DFT results

According to r2SCAN+rVV10, F-43m BN(110) on Fm-3m Au(110) (remark: this method missed its lab check) has a static permittivity of the film along the normal of 7.14.
At the HSE06 with r2SCAN's spin-orbit shift level, monolayer MoSeS stacked on monolayer WTeS shows a theoretical lower sheet's gap of 1.649 eV and a theoretical upper sheet's gap of 1.938 eV.
According to r2SCAN with hybrid band edges, amorphous B1O0.91N0.39 on GaN (remark: a learned potential made the glass; this method failed a lab check: barrier for electrons) has an electron barrier of 4.502 eV.
At the r2SCAN+rVV10 level, a SrCN₂(01-12)/ZnF₂(100) stack shows a work of separation of 0.78 J/m², a shortest distance across of 2.02 Å and an interface dipole of -2.38 eV.
At the dielectric-dependent PBE0 level, the interface between Hf₂Ta₂O₉ and Si (remark: a learned potential made the glass; this method failed its lab check) shows a theoretical insulator gap of 5.878 eV.
At the r2SCAN+rVV10 with HSE06 band edges level, the InGaP₂(100) [zincblende (110)]/Mg₂Ge(111) heterointerface shows a valence offset (film less substrate) of -0.58 eV and a conduction offset (film less substrate) of 0.78 eV.
At the r2SCAN with HSE06 band edges level, Zr3Ir on GaN(0001) (remark: this method failed its lab check) shows an electron barrier of 1.51 eV and a hole barrier of 1.64 eV.
According to r2SCAN+rVV10 with HSE06 band edges, a CoSn(0001) contact on NbBO₄(110) (remark: this method failed a lab check: a barrier's change between two metals on one substrate) has an electron barrier of 0.59 eV and a hole barrier of 3.72 eV.
According to r2SCAN+rVV10 with HSE06 band edges, the TiS₂/1L-TiS₃ contact (remark: this method failed a lab check: a barrier's change between two contacts, against spectra) has an electron barrier of 0.888 eV and a hole barrier of 0.227 eV.
At the r2SCAN+rVV10 level, a monoclinic MoO₂(010)/Ca₃VN₃(010) stack (remark: this method failed a lab check: work of separation) shows a work of separation of 1.16 J/m².
As measured, GaSe (P-6m2) has a band gap of 1.99 eV (band-edge photoluminescence peak). According to hybrid DFT (HSE06), GaSe (gallium monoselenide) [#187] has a theoretical band gap with spin-orbit coupling of 1.81 eV.
According to r2SCAN+rVV10, a Ti₂AlC(0001)/ZnGa₂S₄(100) stack has a shortest distance across of 2.29 Å and an interface dipole of -1.21 eV.
At the DFT (r2SCAN) level, NbB₂/H-terminated diamond(100) shows an interface energy of 2.61 J/m².
According to r2SCAN+rVV10, I-42d MgSiAs2(110) on I-42d AgGaSe2(110) has a work of separation of 1.34 J/m², a shortest distance across of 2.35 Å and an interface dipole of -0.21 eV.
At the r2SCAN+rVV10 level, a SrPd₂(110)/ScPtSb(110) stack (remark: this method failed a lab check: work of separation) shows a work of separation of 2.13 J/m².
At the r2SCAN+rVV10 with HSE06 band edges level, monolayer SnSe stacked on monolayer PtSe₂ shows an electron barrier from the lower sheet into the upper of 0.642 eV.
At the hybrid DFT (HSE06) level, Pd(001) contact on GaAs(001) with Ga replaced by Be at the interface (impurity sheet density 1.56×10¹⁴ cm⁻²) (remark: a nearly equal site gives another shift; a lone dopant may differ; an idealized interface; the same calculation in r2SCAN failed its lab check on Si and Ge) shows an energy relative to the main interface site (in place of Ga, in the interior of GaAs) of 0.62 eV, an energy relative to the main interface site (in place of Ga, in the third atomic layer of GaAs) of 0.06 eV and an energy relative to the main interface site (in place of Ga, in the first atomic layer of GaAs) of 0.00 eV.
According to a dielectric-dependent hybrid+SOC, SrZrO3/Sr0.5Pb0.5HfO3 on Sr0.5Pb0.5HfO3(001) has a hole barrier from the first layer into the second of -1.224 eV, a theoretical first layer's gap of 5.918 eV and a theoretical second layer's gap of 4.271 eV.
According to r2SCAN+rVV10 with HSE06 band edges, the CoO(100)/Cu₂CdGeTe₄(001) heterointerface has a valence offset (film less substrate) of -1.01 eV and a conduction offset (film less substrate) of 2.08 eV.
According to r2SCAN+rVV10, Mg(0001) on a Sb₂O₃(100) substrate has a spacing of 2.39 Å.
At the DFT (r2SCAN) level, Mo₃Ga/Si(110) shows an interface energy of 1.04 J/m².
According to r2SCAN with HSE06 band edges, PdH/Ge(110) (remark: this method failed its lab check) has an electron barrier of 0.55 eV and a hole barrier of 0.10 eV.
According to DFT (r2SCAN), La occupying the Si site at the SiO₂/Si(001) boundary, graded model (impurity sheet density 1.69×10¹⁴ cm⁻²) (remark: a nearly equal site gives another shift; energies inside the insulator are largely the cost of charging the slab; a lone dopant may differ; an idealized interface; this method failed its lab check) has an energy relative to the main interface site (in place of Si, in the interior of Si) of 1.75 eV, an energy relative to the main interface site (in place of Si, in the sixth atomic layer of Si) of 1.79 eV, an energy relative to the main interface site (in place of Si, in the third atomic layer of Si) of 1.49 eV, an energy relative to the main interface site (in place of Si, in the first atomic layer of Si) of 0.05 eV, an energy relative to the main interface site (in place of Si, in the interface) of 0.00 eV and an energy relative to the main interface site (in place of Si, in the interior of SiO2) of 2.49 eV.
At the r2SCAN+rVV10 level, a HfB₂(10-11)/ScNbO₄(010) stack shows a shortest distance across of 1.45 Å and an interface dipole of 0.44 eV.